DFT results

Q: What does HISS give for GdScO2 (R-3m) (at 12 GPa) (remark: without LO-TO splitting)?
A: The highest phonon wavenumber at q = 0 (without LO–TO splitting) is 717 cm-1.

Q: What does DFT (PBEsol) give for LiMgRhH6 (No. 216) (remark: without LO-TO splitting)?
A: The highest phonon wavenumber at q = 0 (without LO–TO splitting) is 2009 cm-1.

Task: estimate the DFT (PBEsol) result for Ag5InSb (P4/mmm) (remark: without LO-TO splitting).
Answer: highest phonon wavenumber at q = 0 (without LO–TO splitting) 156 cm-1

Task: estimate the SevenNet-l3i5 (machine-learned potential) result for ordered CaCu2Te1.5Se0.5 (No. 8) (P = 1.5 GPa) (remark: without LO-TO splitting).
Answer: highest phonon wavenumber at q = 0 (without LO–TO splitting) 202 cm-1

Q: What does HSE06 hybrid DFT give for MgYNO (No. 26) (remark: without LO-TO splitting)?
A: The highest phonon wavenumber at q = 0 (without LO–TO splitting) is 543 cm-1.

Q: What does DFT (PBEsol) give for ordered In0.75Al0.25As0.5Sb0.5 (No. 25) (+1% strain applied along the [010] axis) (remark: without LO-TO splitting)?
A: The highest phonon wavenumber at q = 0 (without LO–TO splitting) is 314 cm-1.

Q: What does DFT (PBEsol) give for half-Heusler LiZnP (remark: without LO-TO splitting)?
A: The highest phonon wavenumber at q = 0 (without LO–TO splitting) is 379 cm-1.
As measured, it has a highest zone-centre phonon of 363 cm⁻¹ (Raman scattering).

Q: What does HSE06 hybrid DFT give for NiAuAgIn (No. 119) (remark: doubtful: differences from other cells or methods may come from unequal k-meshes, smearings or other settings; without LO-TO splitting)?
A: The highest phonon wavenumber at q = 0 (without LO–TO splitting) is 168 cm-1.